We ran BEEF-vdW on L12 TaRh3 and found that its volume is 14.9 Å³/atom. When TaRh3 (Pm-3m) is measured, the volume is 14.38 Å³/atom (diffraction).

When rhombohedral CdCl2 [No. 166] is calculated with r2SCAN+rVV10 (remark: the highest of several in any direction), the LO phonon at Γ is 238 cm⁻¹.

When C40 VSi2 is calculated with vdW-DF3-opt2, the volume is 12.7 Å³/atom. As measured, it has a volume of 12.82 Å³/atom (diffraction).

When GdVO4 [I41/amd] is calculated with LAK, the elastic constant C33 is 307 GPa, the elastic constant C44 is 46.6 GPa and the elastic constant C66 is 17.0 GPa.

When brucite Mg(OH)2 [No. 164] is calculated with vdW-DF-cx (remark: without LO-TO splitting), the highest zone-center phonon frequency is 3655 cm-1. Measurements on it find a highest zone-centre phonon of 3696 cm⁻¹ (brucite, powder, FTIR).

We ran MS2 on double perovskite Cs2NaFeCl6 (remark: in its own antiferromagnetic order) and found that its net magnetic moment is 0.00 μB/atom.

When rhombohedral MnPSe3 [No. 148] is calculated with revPBE (remark: it relaxed far from the starting structure), the formation energy is -0.29 eV/atom.

When rutile ZnF2 [P42/mnm] is calculated with SCAN (remark: without LO-TO splitting), the highest zone-center phonon frequency is 516 cm-1. Experimentally, it has a highest zone-centre phonon of 522 cm⁻¹ (rutile, single crystal, B2g, Raman).

When calcite-type GaBO3 [R-3c] (on the r2SCAN structure) is calculated with HSE, the theoretical least direct gap is 6.26 eV.

When chalcopyrite AgAlTe2 (using the r2SCAN-rVV10 relaxed structure) is calculated with LC-ωPBE, the theoretical band gap is 6.61 eV. Measurements on AgAlTe2 (I-42d) find a band gap of 2.3 eV.

We ran r2SCAN+D4 on pyrite-type RuS2 [Pa-3] and found that its theoretical band gap is 0.88 eV. Experimentally, it has a band gap of 1.4 eV.

We ran vdW-DF3-opt2 on monoclinic NaCeP2Se6 [No. 14] and found that its lattice constant a is 12.080 Å, its lattice constant b is 7.656 Å, its lattice constant c is 11.648 Å and its cell angle β is 111.86 degrees.

We ran PET-OMat (a learned potential that was trained on PBE), at its own relaxed structure and not DFT's on orthorhombic ThSi [No. 62] and found that its volume is 24.3 Å³/atom. As measured, ThSi (Pnma) has a volume of 24.08 Å³/atom (diffraction).

We ran r2SCAN+rVV10 on Bi2Mo2O9 [P21/c] and found that its lattice constant a is 11.796 Å, its lattice constant b is 10.762 Å, its lattice constant c is 16.722 Å and its cell angle β is 134.66 degrees.

We ran vdW-DF2 on La2O2(SO4) [C2/c] and found that its lattice constant a is 14.674 Å, its lattice constant b is 4.386 Å, its lattice constant c is 8.585 Å and its cell angle β is 107.23 degrees. Measurements on La2O2(SO4) (C2/c) find a = 14.362, b = 4.288, c = 8.391 Å (single crystal, single-crystal diffraction, on the paper's own axes).

When orthorhombic KClO4 [No. 62] is calculated with r²SCAN, the electronic permittivity is 2.19.

We ran HSE06+D3 on alpha-SrTa2O6 and found that its lattice constant a is 10.958 Å, its lattice constant b is 7.579 Å and its lattice constant c is 5.572 Å. When it is measured, a = 11.013, b = 7.632, c = 5.621 Å (diffraction, on the paper's own axes).

We ran vdW-DF3-opt2 on MoPt [Pmma] and found that its lattice constant a is 4.480 Å, its lattice constant b is 2.736 Å and its lattice constant c is 4.941 Å. As measured, MoPt (Pmma) has a = 4.475, b = 2.729, c = 4.914 Å (on the paper's own axes).

When monoclinic SeCl4 [No. 15] is calculated with r²SCAN, the volume is 28.8 Å³/atom. Experimentally, it has a volume of 27.18 Å³/atom (diffraction).

When tetragonal Tl2TeBr6 [No. 128] is calculated with r2SCAN+D4, the formation energy is -0.71 eV/atom.

We ran BEEF-vdW on Ag2MoO4 [Fd-3m] and found that its volume is 15.5 Å³/atom. In the lab, Ag2MoO4 (Fd-3m) shows a volume of 14.45 Å³/atom (298 K, diffraction).

When hetaerolite (ZnMn2O4) is calculated with GGA-PBEsol, the volume is 10.6 Å³/atom. In the lab, it shows a volume of 10.80 Å³/atom (diffraction).

We ran r2SCAN+rVV10 on TbPO4 [I41/amd] and found that its highest phonon at Γ with LO-TO splitting is 1188 cm⁻¹.

When monoclinic LiV3O8 [No. 11] is calculated with r2SCAN+D3, the theoretical band gap is 1.91 eV.